wurtzite zinc sulfide by PET-OMAD-S (machine-learned potential) => volume 19.2 Å^3/atom; vs lab value: volume 19.81 Å³/atom (diffraction)
CrGaS$_2$Br$_2$ in Pmm2, orthorhombic, nanosheet, 2 monolayers by DFT (LDA) => theoretical bandgap 0.22 eV
Zr3Si in P42/n, (110) surface, 7.7 Å film by r2SCAN+D3(BJ) => work function φ 3.36 eV
AlSb in F-43m, (110) surface, 6.6 Å film by DFT-PBE => conduction band minimum below the vacuum level 4.66 eV; vs lab value: electron affinity 3.65 eV (single crystal, (110) face, photoelectric threshold minus gap)
WMoSe$_3$S, nanosheet by HSE03 (remark: doubtful) => E$_{vac}$ − E$_{VBM}$ 5.47 eV
Sc5AlIn2N8 in P2 by PET-MAD-S 1.6+D3(BJ) (machine-learned potential) => shear modulus (VRH average) 143.3 GPa, E$_{VRH}$ 349.2 GPa, highest zone-center phonon frequency of the computed cell 665.2 cm-1, E$_{mix}$ (ref. Sc$_5$Al$_3$N$_8$ and Sc$_5$In$_3$N$_8$, both Cmm2) 14.86 meV/atom, VRH Poisson's ratio 0.218, speed of sound (longitudinal, polycrystalline) 8.481 km s⁻¹
SnSSe in P6$_3$mc, hexagonal, nanosheet, number of layers: 1 by DFT (LDA) (remark: doubtful) => conduction band minimum below the vacuum level 5.93 eV
B$_2$CSe, nanosheet by PBE0@PBE => theoretical bandgap 2.00 eV
NiFe intermetallic in P-6m2, hexagonal, (11-20)-oriented surface, thickness t = 7.5 Å by DFT-PBE => surface energy σ 2.18 J/m2
monoclinic Nb$_6$C$_5$, (110)-oriented surface, thickness t = 4.5 Å by BLYP (remark: doubtful: it includes the strain energy of another functional's geometry) => surface energy σ 2.31 J/m2
SrSiN$_2$ in P2$_1$/c, monoclinic by SCAN (remark: doubtful: it includes the strain energy of another functional's geometry) => formation enthalpy -1.44 eV per atom
L12 ScPd3 in Pm-3m, (111) surface, 6.8 Å film by DFT-PBEsol => avg. NN distance r$_{NN}$ 2.749 Å, extent of the slab's atomic coordinates along the surface normal 4.501 Å, minimum atomic pair distance r$_{min}$ 2.730 Å